| Crystal | Symmetry | Case | Theory | Remark | Result | observed |
|---|---|---|---|---|---|---|
| HfSn3S6Se2 | P3m1 | +3% biaxial strain in the (10-10) plane | HSE06+D3 | - | lattice constant c 25.47 Å; density 4.813 g/cm³; mean distance to the nearest neighbour 2.568 Å; shortest distance from Hf to its first shell of neighbours 2.535 Å; longest distance from Hf to its first shell of neighbours 2.570 Å; strain normal to the (10-10) plane -0.837 % | - |
| TiWIrCu | Pm | - | SevenNet-0 (machine-learned potential) | doubtful: it relaxed to a cell whose proportions differ from the given one's by over 8% | volume 14.3 Å³ per atom | - |
| HfTiGe | P4/nmm | - | rMS-RPBEl | - | density of states within about 0.2 eV of the Fermi level 0.774 states/eV per atom | - |
| NaMoF6 | Fm-3m | - | BLYP | doubtful: the average over energy may be far from the value at the Fermi level itself, and can even change the other way | density of states within about 0.2 eV of the Fermi level 0.996 states/eV per atom | - |
| Tl2SeCl4Br2 | I4/mmm | - | GGA-PBEsol | - | volume 27.1 Å³ per atom | - |
| V3Te2Se2 | C2/m | no spin | GGA-PBEsol | - | density of states within about 0.4 eV of the Fermi level 0.817 states/eV per atom; energy relative to the ferromagnetic start 42.30 meV per V atom | - |
| CsScZnF6 | P312 | - | GGA-PBEsol | - | lattice constant a 5.488 Å; lattice constant c 6.359 Å; density 3.576 g/cm³; mean distance to the nearest neighbour 2.131 Å | - |
| C5H12Cl2N2Pd | P212121 | at 1.5 GPa | r²SCAN+rVV10 | - | volume 8.9 Å³ per atom | C5H12Cl2N2Pd (P212121) at ambient pressure: volume = 10.13 Å³/atom (150 K, diffraction) |
| Ca3PbSe4 | I4/mmm | - | HSE | - | energy of formation -1.80 eV per atom | - |
| TiCoBi | F-43m | - | GW (G0W0 from PBE) | - | computed band gap 1.27 eV | - |
| Pd2AuSn | Pmmm | - | DFT-LDA | doubtful: it includes the strain energy of another functional's geometry | energy of formation -0.35 eV per atom | - |
| Co3GeSi | Cmcm | - | PET-OMat-S (machine-learned potential) | - | energy of formation -0.21 eV per atom | - |
| Pb2FeH6 | Fm-3m | - | DFT-LDA | - | energy of formation 0.03 eV per atom | - |
| Tl4SiC4 | P63mc | - | GGA-PBEsol | - | volume 17.0 Å³ per atom | - |
| Li2NbVS4 | P-6m2 | - | SevenNet-0 (machine-learned potential) | - | lowest optical phonon at the zone centre (negative if imaginary) 44.96 cm⁻¹ | - |
| Ag3Zn2F7 | I4/mmm | - | HSE | - | computed smallest direct gap 3.605 eV | - |
| In2AlSb3 | Fmmm | - | HLE17 | doubtful: the cells may differ in a second way, such as a distortion that only some of them made, so their differences needn't come from the stated change | density of states within about 0.4 eV of the Fermi level 0.566 states/eV per atom | - |
| Co5PdNi2 | R3m | - | SevenNet-l3i5 (machine-learned potential) | - | energy of formation 0.04 eV per atom | - |
| InB3N4 | Imm2 | on the lattice of GaB3N4 | GFN1-xTB (tight binding) | doubtful: it relaxed to a cell whose proportions differ from the given one's by over 8% | computed smallest direct gap 1.278 eV | - |
| Pb3CdSe4 | I4/mmm | - | WC | - | energy of formation -0.57 eV per atom | - |
| tetragonal SrHfO3 | I4/mcm | - | HSE | - | energy of formation -3.55 eV per atom | SrHfO3 (Pnma): formation enthalpy = -1784 kJ/mol (298 K, Kubaschewski's thermochemical tables) |
| Mn2Ni4PtPd | Pmmm | +1.5% biaxial strain in the (001) plane | r²SCAN | - | longest distance from Pd to its first shell of neighbours 2.644 Å; strain normal to the (001) plane -1.658 % | - |
| Sn2TaZrO6 | R3m | - | MACE-MPA-0 (machine-learned potential) | - | energy of formation -2.38 eV per atom | - |
| Hf5Fe4Al | P4/mmm | - | HISS | - | computed band gap 0.00 eV | - |
| Ba2SiO2S2 | P21/m | - | MACE-MPA-0 (machine-learned potential) | - | volume 23.0 Å³ per atom | - |
| ordered In0.2Al0.8P0.2Sb0.8 | I-4 | at 1 GPa | evGW0@r²SCAN | - | computed band gap 1.78 eV | - |
| YAgCuSn | F-43m | - | WC | doubtful | mean Fermi velocity 8.448 10⁵ m/s | - |
| BiOF | R-3m | at 9 GPa | HSE | - | lattice constant a 3.894 Å; lattice constant c 19.61 Å; density 9.441 g/cm³; mean distance to the nearest neighbour 2.300 Å; shortest distance from O to its first shell of neighbours 2.222 Å; longest distance from O to its first shell of neighbours 2.346 Å | BiOF (zavaritskite, P4/nmm) at ambient pressure: density = 9 g/cm³ (measured specific gravity) |
| Cs2K2CdAsP | R-3m | R-3m order with 0% unlike pairs | r²SCAN | - | energy relative to the R3m order 0.000 meV/atom | - |
| AlBPSb | Pm | -2% biaxial strain in the (001) plane | GGA-PBEsol | - | volume 18.6 Å³ per atom | - |
| LuAg2 | P6/mmm | - | mBEEF | - | volume 20.9 Å³ per atom | - |
| double perovskite Sr2FeMoO6 | I4/mmm | - | r²SCAN | - | volume 12.3 Å³ per atom | volume = 12.28 Å³/atom (diffraction) |